How well do first-principles methods describe Cs2Te (Pnma)?

### Band gap
| source | value | notes |
|---|---|---|
| DD-r2SCANH with spin-orbit coupling | 3.37 eV | calculated |
| optB86b-vdW | 1.90 eV | calculated |
| SCAN+rVV10 | 2.26 eV | calculated |
| evGW0 | 3.66 eV | calculated |
| LDA | 1.74 eV | calculated |
| PBE0@PBE | 3.37 eV | calculated |
| PBEsol | 1.81 eV | calculated |
| WC | 1.77 eV | calculated |
| r2SCAN | 2.29 eV | calculated |
| r2SCAN+rVV10 | 2.36 eV | calculated |
| HSE06 | 2.65 eV | calculated |
| RS-DDH | 3.33 eV | calculated |
| HSEsol | 2.56 eV | calculated |
| PBE | 1.76 eV | calculated |
| experiment | 3.3 eV | - |

### Formation energy
| source | value | notes |
|---|---|---|
| PBE | -1.025 eV/atom | calculated |
| HSEsol | -1.149 eV/atom | calculated |
| r2SCAN+rVV10 | -1.258 eV/atom | calculated |
| r2SCAN | -1.239 eV/atom | calculated |
| HSE06+D3 | -1.205 eV/atom | calculated |
| LDA | -1.205 eV/atom | calculated |
| PET-OMat-S+D3(BJ) (machine-learned potential) | -1.043 eV/atom | calculated |
| PET-MAD-S 1.6 (machine-learned potential) | -1.255 eV/atom | calculated |
| PBEsol | -1.033 eV/atom | calculated |
| SCAN+rVV10 | -1.203 eV/atom | calculated |
| PET-OMAD-S (machine-learned potential) | -1.03 eV/atom | calculated |
| optB86b-vdW | -1.105 eV/atom | calculated |
| experiment | -361.42 kJ/mol, or -1.2486 eV/atom | formation enthalpy, solution calorimetry |
| experiment | -363 kJ/mol, or -1.254 eV per atom | formation enthalpy, at 298.15 K, by solution calorimetry |

### Density
| source | value | notes |
|---|---|---|
| HSEsol | 4.3 g/cm³ | calculated |
| r2SCAN+rVV10 | 4.48 g/cm³ | calculated |
| PBE | 3.98 g/cm³ | calculated |
| PBEsol | 4.318 g/cm³ | calculated |
| optB86b-vdW | 4.47 g/cm³ | calculated |
| r2SCAN | 4.09 g/cm³ | calculated |
| experiment | 4.3 g/cm³ | pycnometric |